crystal & space group & system & method & remark & result & experiment \\
\hline
actinium beryllium germanide (AcBeGe) & P63/mmc & - & r2SCAN+rVV10 & - & calculated density 7.53 g/cm^3; E_hull (compound itself excluded from the hull) -38 meV atom⁻¹; cohesive energy per atom 4.53 eV/atom; electronic density of states at the Fermi level N(E_F) 0.40 per eV per atom & - \\
Si: the Si(001) surface with 3 O and 3 H added, structure 6bb401 & - & - & our DFT code (PBEsol) & - & energy relative to the starting structure -3.13 eV & - \\
Na-doped SnSe (10^20.25 cm⁻³) grown at 495 °C with an anion share of 0.7 & - & - & HSE (33% exact exchange) defect energies in mass action & in holes, at the solubility limit & doping limit in cm⁻³ (log10) 19.57 & - \\
ilmenite-type MgTiO3 & - & - & r2SCAN+rVV10 & - & conduction-band density of states effective mass 18.30 m_e; effective electron mass m_n* in the direction of lowest mass 4.03 m_e; electron effective mass in the heaviest direction 12.5 m_e; interband spacing to the next-higher band at the electron band edge 0.26 eV; DOS effective mass m_d* for holes 15.20 m_e; hole effective mass in the lightest direction 3.64 m_e & - \\
GaN, doped with 10^19 cm⁻³ Mg, grown at 1400 °C with anion share 1 & - & - & VASP (PBEsol with hybrid band edges) & - & acceptor level E_A 0.529 eV & - \\
cubic GaN:Mg containing 20% cubic AlN (dopant concentration 10^16.2 cm⁻³, growth temperature 1400 °C, anion share 1, hydrogen pressure during growth 10^0 bar, annealing temperature 800 °C) & - & - & VASP (PBEsol with hybrid band edges) & hydrogen from H2 or its compound with the anion, whichever gives it the lower chemical potential & acceptor level E_A 0.190 eV & - \\
Cl|Ge5|NC at −2% strain with 25×10¹² electrons per cm² & - & - & Quantum ESPRESSO (PBE, charged gate) & - & ΔE_g (Stark) -13 meV; V_g 0.980 V; capacitive equivalent thickness 1.49 nm & - \\
−2.4%-strained heterostructure on GaN with the barrier sequence (AlN)_12(GaN)_2, a top contact of NbC and In incorporated in channel plane 3 & - & - & DFT (PBEsol) & planes in order from the GaN & n_s 21.6 10¹²/cm²; mean value of the barrier height 2.17 eV; minimum rumpling of a nitride plane 0.60 Å; electron gas depth 5.75 Å; intersubband spacing 1.18 eV & - \\
Mg3Ti2O5 & R-3m & - & hybrid DFT (HSE06) & - & calculated band gap E_g 1.83 eV & - \\
BeSi2O5 & Ccc2 & - & r2SCAN, harmonic & - & r2SCAN wavenumber of the lowest Γ-point optical phonon (negative when imaginary) 122 cm-1; r2SCAN wavenumber of the highest optical mode at Γ excluding the non-analytical term 1198 cm-1; minimum r2SCAN phonon frequency at cell-doubling zone-boundary points (negative if imaginary) 73 cm-1; largest-magnitude imaginary frequency in the r2SCAN phonon spectrum (shown as negative, 0 if none) 0 cm-1; highest phonon frequency calculated with r2SCAN 1281 cm-1; mean vibrational frequency from the r²SCAN functional 571 cm-1 & - \\
intermetallic SrCu & P63/mmc & - & DFT (r2SCAN) & - & enthalpy of formation -0.08 eV/atom & - \\
lithium strontium germanide (Li2SrGe) & Pmmn & - & DFT (PBE) & - & calculated density 3.11 g/cm^3; E_hull (compound itself excluded from the hull) -29 meV atom⁻¹; cohesive energy per atom 2.57 eV/atom; electronic density of states at the Fermi level N(E_F) 0.12 per eV per atom & - \\
titanium gallium carbide (Ti4Ga2C3) & R-3m & - & DFT (r2SCAN) & - & calculated density 5.30 g/cm^3; E_hull (compound itself excluded from the hull) 21 meV atom⁻¹; cohesive energy per atom 6.07 eV/atom; electronic density of states at the Fermi level N(E_F) 0.37 per eV per atom & - \\
intermetallic La4Ru3Al5 & Amm2 & - & DFT (r2SCAN) & - & volume per atom 20.4 A^3/atom & - \\
aluminum-doped 4H-SiC with a doping concentration of 10^17.2 cm⁻³, annealed at 1200 °C after growth at 1300 °C, an anion share of 1 and a hydrogen pressure of 10^−1 bar & - & - & VASP (PBEsol with hybrid band edges) & hydrogen from H2 or its compound with the anion, whichever gives it the lower chemical potential & log₁₀ of the hole density in cm⁻³ 15.38; log10 of the solid solubility limit in atoms/cm³ 18.77; chemical-potential supersaturation -0.934 eV & - \\
aluminum-doped GeO2 with a dopant concentration of 10^16 cm⁻³, annealed at 900 °C after growth at 900 °C, an anion share of 1 and a hydrogen partial pressure of 10^−0.5 bar & - & - & our DFT code (r2SCAN) & hydrogen from H2 or its compound with the anion, whichever gives it the lower chemical potential & Fermi energy at room temperature 0.217 eV; acceptor level E_A 0.112 eV; log10 of the solid solubility limit in atoms/cm³ 20.30 & - \\
GaAs with 40% GaP, doped with 10^18.7 cm⁻³ Be and 10^18 cm⁻³ N, grown at 850 °C with anion share 0.7 & - & - & VASP (PBEsol) & - & log₁₀ of the hole density in cm⁻³ 18.70; chemical-potential supersaturation 0.626 eV & - \\
cadmium zinc chloride (CdZn4Cl10) & P42/n & - & G0W0@r2SCAN (with r2SCAN's spin-orbit coupling added) & - & calculated minimum direct band gap (G0W0+SOC) 6.41 eV; calculated energy difference between the lowest direct and fundamental quasiparticle gaps (G₀W₀ including spin–orbit coupling) 0.00 eV & - \\
tantalum ruthenium hydride (TaRuH) & Pmma & (001) face & r2SCAN+rVV10 & - & γ_surf 1.67 J/m2 & - \\
potassium nickel fluoride (K2NiF6) & Fm-3m & - & r2SCANh & - & volume per atom 14.4 A^3/atom & - \\
cesium silver tin sulfide (Cs2Ag2SnS4) & P42/mcm & - & DFT (r2SCAN) & - & volume per atom 30.5 A^3/atom & - \\
LiAlGeO4 & Imma & (001) face & DFT (r2SCAN) & - & ionization potential (IP) 8.12 eV & - \\
K3LuI6 & C2 & - & r2SCAN+rVV10 & - & enthalpy of formation -1.60 eV/atom & - \\
lead thorium fluoride (PbThF6) & P-6m2 & - & DFT (r2SCAN) & - & volume per atom 14.2 A^3/atom & - \\
lead tantalum oxide (Pb3Ta4O13) & R3m & - & DFT (r2SCAN) & - & calculated density 8.70 g/cm^3; E_hull (compound itself excluded from the hull) 12 meV atom⁻¹; cohesive energy per atom 6.50 eV/atom & - \\
BaCS3 & Pna21 & (100) surface & r2SCAN+rVV10 & - & γ_surf 0.30 J/m2 & - \\
TlSbTe2 & R-3m & - & r2SCAN+rVV10 & - & magnetic moment 0.00 μ_B/atom & - \\
Li-doped CuBr (10^18 cm⁻³) grown at 150 °C with an anion share of 1 & - & - & VASP (PBEsol with hybrid band edges) & - & log₁₀ of the hole density in cm⁻³ 15.38; acceptor level E_A 0.238 eV; log₁₀(compensating charge density/cm⁻³) 18.91; chemical-potential supersaturation -0.329 eV & - \\
rubidium platinum bromide (Rb2PtBr4) & P4/mmm & - & r2SCAN+rVV10 & - & enthalpy of formation -1.28 eV/atom & - \\
Na2PtH6 & Fm-3m & Ca on Na's site & hybrid DFT (HSE06) & - & defect acceptor charge transition level (CTL) relative to E_V from the HSE06 hybrid functional 4.60 eV & - \\
vanadium tungsten silicide (VWSi4) & P6422 & - & DFT (r2SCAN) & - & calculated density 7.41 g/cm^3; E_hull (compound itself excluded from the hull) 20 meV atom⁻¹; cohesive energy per atom 5.59 eV/atom; electronic density of states at the Fermi level N(E_F) 0.31 per eV per atom & - \\
iron niobium oxide (FeNbO4) & C2/m & - & r2SCAN+U & - & volume per atom 12.8 A^3/atom & volume 12.11 Å³/atom (diffraction) \\